First-principles data

sodium cadmium germanide (Na6CdGe2) [C2/m] was studied in HSE (remark: doubtful: it includes the strain energy of another functional's geometry), where its enthalpy of formation equals -0.10 eV per atom.
A neutral gallium-site vacancy (VGa) (site 1 of 6) in Ga3AlN2Sb2 [P1] (32 atoms per supercell, pure elements as reference) was studied in r²SCAN+SOC (remark: doubtful: it includes the strain energy of another functional's geometry), where its E_f equals 0.80 eV.
A neutral platinum-site vacancy (VPt) in intermetallic Pt2Pd9Ag [P4/mmm] (24-atom simulation cell) was studied in r²SCAN, where its N(E) within ~0.4 eV of E_F equals 1.426 states/eV per atom.
intermetallic Ca2Pd3Ag [R-3m] was studied in optPBE-vdW, where its c33 equals 147.7 GPa, its c44 equals 28.64 GPa and its ν (Hill average) equals 0.322.
Within HSE, a hafnium atom occupying a tantalum lattice site (HfTa) in intermetallic TaWCr2 [P4/mmm] (12.5% Hf doping) is found to have a N(E) within ~0.4 eV of E_F of 0.549 states/eV per atom.
A chromium atom occupying a niobium lattice site (CrNb) in barium strontium niobium oxide (Ba3SrNb2O9) [P-3m1] (1 out of 4) was studied in GGA-PBEsol, where its net spin magnetic moment per cell equals 0.998 μB and its largest atomic spin magnetic moment equals 0.969 μB.
A thin (110)-oriented layer of intermetallic V5Cr3 (thickness ~8 Å, Ti replacing the outermost Cr atoms) was studied in MS1 (remark: doubtful), where its N(E) within ~0.2 eV of E_F equals 1.283 states/eV per atom.
Within HSE12, intermetallic LaScAl2 [Fm-3m] is found to have a N(E) within ~0.4 eV of E_F of 0.299 states/eV per atom.
Within r²SCAN0, rubidium lanthanum sulfide (RbLaS2) [R-3m] is found to have a calculated width of the largest electronic gap close to E_F of 4.596 eV and a calculated HOMO-LUMO energy gap ΔE_HL of 4.596 eV. As measured, RbLaS2 (R-3m) has a band gap of 3.84 eV (doped, band edge in photoluminescence excitation).
A germanium atom occupying a carbon lattice site (GeC) (site 1 of 3) in B4C [Cm] (1 out of 12) was studied in PET-OMat-S (machine-learned potential), where its energy of substitution equals 2.11 eV.
the Y2C electride(11-20) surface [R-3m] (7.1 Å thin film) was studied in r²SCAN, where its average nearest-neighbor distance equals 2.288 Å, its film thickness measured between the outermost atomic centers equals 5.408 Å and its shortest interatomic distance d_min equals 2.279 Å.
Within GGA-PBEsol, a neutral bromine-site vacancy (VBr) in a sheet of BiSeBr (36-atom simulation cell) (remark: doubtful) is found to have a VBM depth below vacuum of 5.05 eV.
intermetallic BaLa3Ag4 [P4/mmm] was studied in r²SCAN+SOC, where its N(E) within ~0.4 eV of E_F equals 0.886 states/eV per atom.
Within r²SCAN, the (010) surface of titanium chromium nitride (Ti5CrN6) [C2/m] (13.3 Å thin film) (remark: not the ground state) is found to have a surface energy γ of 2.90 J m-2.
Within MACE-MPA-0 (machine-learned potential), La6GeTe5 [C2/m] is found to have a compression modulus of 52 GPa.
Within MS2, niobium tungsten molybdenum silicide (NbWMo2Si8) [I4/mmm] is found to have a N(E) within ~0.4 eV of E_F of 0.226 states/eV per atom.